First-principles data

crystal & space group & case & method & remark & top optical phonon [cm-1] & experimental value \\
\hline
CoSnSi & P21/m & - & PBEsol & without LO-TO splitting & 420 & - \\
HfTiMoPd & P4mm & - & r2SCAN & without LO-TO splitting & 276 & - \\
Co2NiAl & P4/mmm & at 3 GPa & r2SCAN & without LO-TO splitting & 364 & - \\
BeMg$_3$Te$_4$ & Cm & [010] axis strained uniaxially by -0.5% & r2SCAN & without LO-TO splitting & 426 & - \\
baddeleyite-type HfO$_2$ & - & +2% (010) biaxial strain & PBEsol & without LO-TO splitting & 759 & unstrained HfO2 (monoclinic, P21/c): highest zone-centre phonon = 774 cm⁻¹ (highest Raman-active mode, Raman spectroscopy) \\
Sn5Ge4Si & Imm2 & - & GFN1-xTB (tight binding) & without LO-TO splitting & 303 & - \\
TiCuZnGa & Pmmm & - & PBEsol & without LO-TO splitting & 299 & - \\
RhPtAl$_2$ & Cmmm & constrained to the RhNiAl$_2$ lattice & PBEsol & without LO-TO splitting & 375 & - \\
L12 PdCu$_3$ & - & P = 1.5 GPa & HSE06 & without LO-TO splitting & 233 & - \\
Y$_2$SnS & R$\bar{3}$m & - & HSEsol & without LO-TO splitting & 324 & - \\
MnTe & P4$_2$/mnm & - & SevenNet-0 (machine-learned potential) & not the ground state; without LO-TO splitting & 181 & MnTe (F-43m): highest zone-centre phonon = 190 cm⁻¹ (film, 17 K, Raman scattering) \\
Zn8AgAu & P2/m & - & PBEsol & without LO-TO splitting & 202 & - \\
Sn2P2Te5 & P-3m1 & - & rVV10 & without LO-TO splitting & 223 & - \\
ZrTiZn$_4$ & F$\bar{4}$3m & - & PET-OMat-S (machine-learned potential) & without LO-TO splitting & 288 & - \\
MgLu$_3$O & Pm$\bar{3}$m & - & MACE-MPA-0 (machine-learned potential) & without LO-TO splitting & 280 & - \\
VNbAs2P2 & Cm & - & PET-OMAD-S (machine-learned potential) & without LO-TO splitting & 364 & - \\
Ca$_2$AgCuP$_2$ & P$\bar{6}$m2 & - & PET-MAD-S 1.6 (machine-learned potential) & without LO-TO splitting & 308 & - \\
LiZrPdGa & F-43m & - & PBEsol & without LO-TO splitting & 397 & - \\
CaCo$_2$Si$_2$ & I4/mmm & -1.2% (001) biaxial strain & PBEsol & without LO-TO splitting & 415 & - \\
SrPdGa3 & I4mm & - & HSE06 & without LO-TO splitting & 188 & - \\
Ti2NbAlC2 & P3m1 & - & MACE-MPA-0 (machine-learned potential) & without LO-TO splitting & 648 & - \\
MgCuF4 & P21/c & - & r2SCAN & without LO-TO splitting & 554 & - \\
BTe & Fmm2 & - & SevenNet-0+D3(BJ) (machine-learned potential) & doubtful: it relaxed to a cell whose proportions differ from the given one's by over 8%; without LO-TO splitting & 938 & - \\
C11b Ti$_2$Pd & - & - & GAM & without LO-TO splitting & 311 & - \\
In$_2$Ga$_2$PSb$_3$ & Cm & P = 4.5 GPa & SevenNet-l3i5 (machine-learned potential) & without LO-TO splitting & 358 & - \\
Hg$_5$S$_2$SeTe$_2$ & R3m & - & r2SCAN & without LO-TO splitting & 260 & - \\
Li3MoO3F3 & R3 & at 4.5 GPa & r2SCAN & without LO-TO splitting & 953 & - \\
GeSi2 & P-3m1 & - & r2SCAN & without LO-TO splitting & 496 & - \\
GaAl$_4$As$_4$Sb & I$\bar{4}$m2 & - & r2SCAN & without LO-TO splitting & 383 & - \\
K2NiF4-type Ba$_2$SnO$_4$ & - & - & r2SCAN & without LO-TO splitting & 605 & - \\
SrGaB$_2$O$_6$ & R$\bar{3}$ & -1% (0001) biaxial strain & PBEsol & without LO-TO splitting & 1236 & - \\
Z phase (TaCrN) & - & +1% (100) biaxial strain & MACE-MPA-0 (machine-learned potential) & without LO-TO splitting & 405 & - \\